At the GGA-PBE level, rutile-type CuF2 (P42/mnm, No. 136) shows a total magnetic moment per atom of 0.00 Bohr magnetons per atom.
At the GGA-PBE level, Hf6Ni16Sn6Ge (Fm-3m, No. 225) shows a total magnetic moment per atom of 0.00 Bohr magnetons per atom.
At the WC level, PbSrCrBiSe6 (F-43m) shows a total magnetic moment per atom of 0.27 Bohr magnetons per atom.
According to GGA-PBE, tetragonal spinel ZnV2O4 (uniaxial strain ∥ [110]: -1.2%) has a total magnetic moment per atom of 0.00 Bohr magnetons per atom.
At the r²SCAN level, TlMn3Fe4O12 (C2/m, No. 12) shows a total magnetic moment per atom of 0.20 Bohr magnetons per atom.
According to WC, MnVO4 (P21/c, No. 14) (+2.4% biaxial strain parallel to (010)) has a total magnetic moment per atom of 0.67 Bohr magnetons per atom.
According to GGA-PBE, V3Cr12Ni8B6 (Fm-3m, No. 225) has a total magnetic moment per atom of 0.00 Bohr magnetons per atom.
At the GGA-PBEsol level, VTa2NbS8 (Pmmm, No. 47) shows a total magnetic moment per atom of 0.07 Bohr magnetons per atom.
According to GGA-PBE, MnSn2 (I4/mcm, No. 140) has a total magnetic moment per atom of 0.69 Bohr magnetons per atom.
At the DFT-LDA level, CdMn5Se6 (C2/m) (remark: not the ground state) shows a total magnetic moment per atom of 1.81 Bohr magnetons per atom.
According to r²SCAN, LaTiO3 (P-3m1, No. 164) has a total magnetic moment per atom of 0.00 Bohr magnetons per atom. When LaTiO3 (phase not stated) is measured, the saturation moment per atom is 0.0014 μB (4.2 K, weak ferromagnet).
According to GGA-PBEsol, rock-salt FeO (+2.4% equibiaxial strain in (111), other strain components zero) has a total magnetic moment per atom of 2.00 Bohr magnetons per atom.
At the PW91 level, Fe3Sn (P63/mmc) (spins ferromagnetic) shows a total magnetic moment per atom of 1.64 Bohr magnetons per atom. As measured, Fe3Sn (P63/mmc) has a saturation moment per atom of 1.7 μB (single crystal, 2 K, SQUID magnetometry).
According to GGA-PBEsol, MnRuCo2Pb2 (P-3m1) (+1.5% uniaxial strain along [1-100], other dimensions held) has a total magnetic moment per atom of 0.93 Bohr magnetons per atom.
At the r²SCAN level, LiCo2C2O7 (Cc, No. 9) shows a total magnetic moment per atom of 0.08 Bohr magnetons per atom.
According to GGA-PBE, CoAgCu (P3m1, No. 156) (-4.5% equibiaxial strain in (0001), other strain components zero) has a total magnetic moment per atom of 0.00 Bohr magnetons per atom.